DFT results

Crystal; Symmetry; System; Method; Remark; Result; experiment
ThO₂; Fm3̄m, no. 225; -; HSE03; -; calculated lowest direct band-gap energy E_dir 5.976 eV; band gap 5.4 eV (fluorite (cubic), single crystal, spectroscopic ellipsometry)
Si₂N₂O; Cmc2₁, no. 36; -1% (001) biaxial strain; HSE06@PBE; -; calculated band gap 6.7 eV; -
Au₂AgSn; P6̄m2, no. 187; -; SevenNet-l3i5 (machine-learned potential); -; "Hill shear modulus 7.11 GPa; modulus of elasticity (Hill average) 20.63 GPa; elastic stiffness constant C11 72.49 GPa; elastic stiffness constant C12 71.48 GPa; elastic stiffness constant C13 59.43 GPa; elastic stiffness constant C33 124.8 GPa"; -
InVC₂; P3m1, no. 156; P3m1 configuration, 50% heteroatomic pairs; PBE; -; V/N 14 Å3/atom; -
Bi2Se3; Immm; -; GFN1-xTB (tight binding); -; V/N 25 Å3/atom; Bi2Se3 (R-3m): volume 28.38 Å³/atom (diffraction)
La2PbGeO6; P4/mmm; -; WC; -; N(E) within ~0.2 eV of EF 0.550 states/eV per atom; -
Tl₂CdSnTe₄; I4̄2m, no. 121; uniaxial strain ε = -1.5% along [110]; MACE-MPA-0 (machine-learned potential); -; V/N 35 Å3/atom; unstrained Tl2CdSnTe4 (I-42m): volume 32.02 Å³/atom (175 K, diffraction)
CsAuO; Cmcm; -; PBE0@PBE; -; calculated lowest direct band-gap energy E_dir 3.224 eV; -
Ga₂AlN₃; Immm, no. 71; -3% [100] uniaxial strain, lateral dimensions fixed; PBEsol; -; calculated lowest direct band-gap energy E_dir 1.464 eV; Ga2AlN3 (alloy, P63mc): band gap 4.09 eV (film, photoluminescence peak)
Ta₂Co₅Ga₂Ge₃; Cmcm, no. 63; -; PBE; -; "unit-cell parameter a 5.366 Å; unit-cell parameter b 10.10 Å; unit-cell edge length c 12.54 Å"; -
Y2GeMoS8; I-4m2; -; B3LYP; -; calculated lowest direct band-gap energy E_dir 1.997 eV; -
MgCdZn8Se10; P3m1; -1.5% biaxial strain in the (10-10) plane; r2SCAN; -; V/N 23 Å3/atom; -
CdSiN₂; P6̄m2, no. 187; -; r2SCAN+D3(BJ); -; "N(E) within ~0.2 eV of EF 0.451 states/eV per atom; Fermi velocity averaged over the Fermi surface 3.955 10⁵ m/s"; -
Al₂SeS; P6̄m2, no. 187; -1.5% (0001) biaxial strain; HSE06; -; calculated band gap 1.9 eV; -
W₃Mo₂; Fmmm, no. 69; under biaxial strain of -3% in the (001) plane, other dimensions fixed; PBE; -; "N(E) within ~0.2 eV of EF 0.528 states/eV per atom; avg. in-plane stress (+ = tension) -24.12 GPa"; -
beta-tin Si; -; -; PBEsol; -; "calculated density 3.102 g/cm³; average nearest-neighbor distance ⟨dNN⟩ 2.480 Å; unit-cell parameter a 4.784 Å; unit-cell edge length c 2.628 Å; shortest Si nearest-neighbor distance 2.480 Å"; Si (Fd-3m): density 2.34 g/cm³ (approximate)
Se₅S; C2, no. 5; -; PBE+rVV10L; -; effective mass of electrons 0.14 m₀; -
hexagonal CdTe; -; -; LDA; -; directionally averaged hole effective mass (harmonic mean) 0.164 m₀; CdTe (F-43m): hole mass 0.72 mₑ (of the heavy hole)
Hf₂NiCu; Amm2, no. 38; under biaxial strain of +1.6% in the (010) plane, other dimensions fixed; PBEsol; -; "Fermi velocity averaged over the Fermi surface 2.109 10⁵ m/s; energy relative to the unstrained structure 7.829 meV atom⁻¹"; -
gamma-MoC; P6̄m2, no. 187; -; BLYP; without LO-TO splitting; top zone-centre optical mode 560 cm^-1; -
rhombohedral CdSnO₃; -; uniaxial strain ε = +2.4% along [0001]; PBEsol; doubtful; directionally averaged hole effective mass (harmonic mean) 2.378 m₀; -
TiCrSe₂; P3̄m1, no. 164; -; PET-OMat-S (machine-learned potential); without LO-TO splitting; top zone-centre optical mode 235 cm^-1; -
Y₂CoAgBi₂; R3m, no. 160; -; PBEsol; -; V/N 24 Å3/atom; -
BaSrMn₂O₆; P6̄m2, no. 187; spins antiparallel between neighbouring (0001) planes; r2SCAN; -; "largest on-site spin moment 2.700 μ_B; energy difference ΔE with respect to the ferromagnetically initialised state -169.6 meV per Mn atom"; -